{"compound": "LiHV2O6", "space_group": "R3", "method": "PBE", "remark": "doubtful: it includes the strain energy of another functional's geometry", "energy of formation [eV per atom]": -1.9}
{"compound": "Ba3ZrTi2O9", "space_group": "Pmm2", "method": "r2SCAN", "volume [Å³ per atom]": 14}
{"compound": "MgCoO₂", "space_group": "R3̄m", "method": "PET-OMat-S (machine-learned potential)", "elastic constant C44 [GPa]": 95.40, "Poisson's ratio (Hill average)": 0.214, "longitudinal speed of sound in a polycrystal [km/s]": 7.542, "transverse speed of sound in a polycrystal [km/s]": 4.551, "elastic Debye temperature [K]": 702.8}
{"compound": "chalcopyrite AgGaS₂", "method": "r2SCAN", "volume [Å³ per atom]": 21, "lab value": "volume = 21.15 Å³/atom (diffraction)"}